tetragonal LuPb2AsO6 [P4/mmm], pressurized to 15 GPa by r²SCAN -> ΔV/V0 -8.168 %
BiRuAl2S6 [R3], at 5 GPa by GGA-PBE -> density of electronic states g(E) within roughly 0.2 eV on either side of the Fermi level 0.461 states/eV per atom
orthorhombic LiBiI4 [Imma], +0.5% (001) biaxial strain by PBE+D3(BJ) -> electron band mass 0.38 mₑ
EuSnN2 [P3m1], +1.6% biaxial strain in the (0001) plane by GGA-PBE -> a 3.815 Å, lattice constant c 5.897 Å, density 6.671 g cm⁻³, average nearest-neighbor distance ⟨dNN⟩ 2.181 Å, shortest N–neighbor distance in the first coordination shell 2.058 Å, longest N–neighbour distance in the first coordination sphere 2.506 Å
hexagonal Ni6As2P [P-6], +1.5% (0001) biaxial strain by DFT-LDA -> calculated E_gap 0.00 eV
WSeS [P-6m2], -0.75% uniaxial strain along [11-20] by PBE+D3(BJ) -> hole effective mass mh* harmonically averaged over directions 0.815 mₑ, E_strain 0.767 meV/atom, stress along the uniaxial loading direction (positive for tension) -1.681 GPa
tetragonal PbVO3, (001) biaxial strain, ε∥ = +2.25%, ε⊥ = 0 by r²SCAN -> magnetization M 0.00 μB per atom
tetragonal GeSi4C5 [I-4] by GGA-PBEsol -> hole effective mass mh* harmonically averaged over directions 0.467 mₑ
trigonal Mo2Se3Te [P3m1], (0001) biaxial strain, ε∥ = +2.4%, ε⊥ = 0 by HSE06@PBE -> calculated lowest direct bandgap 1.140 eV; vs experiment: Mo2Se3Te (alloy, P63/mmc): optical gap 1.42 eV (1 layer, photoluminescence peak)
trigonal Cu2CdSnO4 [P-3m1], +1.5% (0001) biaxial strain by GGA-PBEsol -> strain perpendicular to the (0001) plane -1.116 %
CoPd5I2, atomically thin sheet by r²SCAN -> work function φ 4.68 eV
Bi2ScIn3Sb2Te12, atomically thin sheet, strained +3% along both in-plane axes by MACE-MPA-0 (machine-learned potential) -> E_strain 10.44 meV/atom, mean in-plane 2D stress (positive = tensile) 1.494 N/m
BiSb3Se3Te3, sheet, +2.4% biaxial strain in its plane by GLLB-SC -> electron band mass 0.12 mₑ
trigonal MoHfP2 [P-3m1], uniaxial strain ∥ [11-20]: +3.6% by DFT-LDA -> volume per atom 15.6 Å^3/atom
hexagonal Cu6Ir3Pt [P-6m2], pressurized to 6 GPa by DFT-LDA -> density of electronic states g(E) within roughly 0.2 eV on either side of the Fermi level 0.863 states/eV per atom
Sr2ZrTiO6 [I4/m] by GGA-PBE -> volume per atom 13.3 Å^3/atom
KYS2 [R-3m] by GGA-PBEsol -> bulk modulus K 47 GPa
Ni3Cu4 [I4/mmm] by GGA-PBEsol -> magnetization M 0.11 μB per atom
hexagonal Cr3Pt [P63/mmc] by rVV10 -> enthalpy of formation 0.03 eV atom⁻¹
rhombohedral PbMgSeTe [R3m], lattice parameters set to PbCdSeTe values by HSE -> calculated E_gap 0.95 eV
trigonal In2AlBi3 [P3m1] by PBEsol+D3(BJ) -> density of electronic states g(E) within roughly 0.2 eV on either side of the Fermi level 0.068 states/eV per atom
cubic CaC6 [Pm-3m] by DFT-LDA -> enthalpy of formation 1.99 eV atom⁻¹
tetragonal ScZnAlC2 [P-4m2] by GGA-PBEsol (remark: without LO-TO splitting) -> ω_max(Γ) 562 cm^-1
trigonal Pb3HfZr2O9 [P3m1] by r2SCAN+rVV10 -> hole effective mass mh* harmonically averaged over directions 0.867 mₑ
tetragonal FePd2Ni3 [P4mm] by r²SCAN -> density of electronic states g(E) within roughly 0.2 eV on either side of the Fermi level 1.091 states/eV per atom, electron spin polarization in an energy window around EF -72.20 %, largest atomic spin magnetic moment 3.060 Bohr magnetons
monoclinic RhSi [P21/c] by GGA-PBEsol -> density of electronic states g(E) within roughly 0.2 eV on either side of the Fermi level 0.093 states/eV per atom
hexagonal AlBN2 [P-6m2] by HSE -> calculated lowest direct bandgap 3.685 eV
monoclinic TaPtS4 [C2/m], pressurized to 4 GPa by PBE+D3(BJ) -> a 11.98 Å, b 3.444 Å, lattice constant c 5.874 Å, density 7.913 g cm⁻³, average nearest-neighbor distance ⟨dNN⟩ 2.414 Å, mean distance between the sulfur site and the 3 closest atoms 2.431 Å
cubic Mn4Zn3Pd [Im-3m] by r²SCAN -> magnetization M 0.00 μB per atom
orthorhombic V2S5 [Cmmm], pressurized to 1 GPa by DFT-LDA (remark: doubtful) -> volume per atom 20.1 Å^3/atom
cubic Ba2GaTaO6 [Fm-3m] by GGA-PBEsol -> bulk modulus K 169 GPa
W2S3Se, atomically thin sheet by HSE (remark: doubtful) -> IP 6.10 eV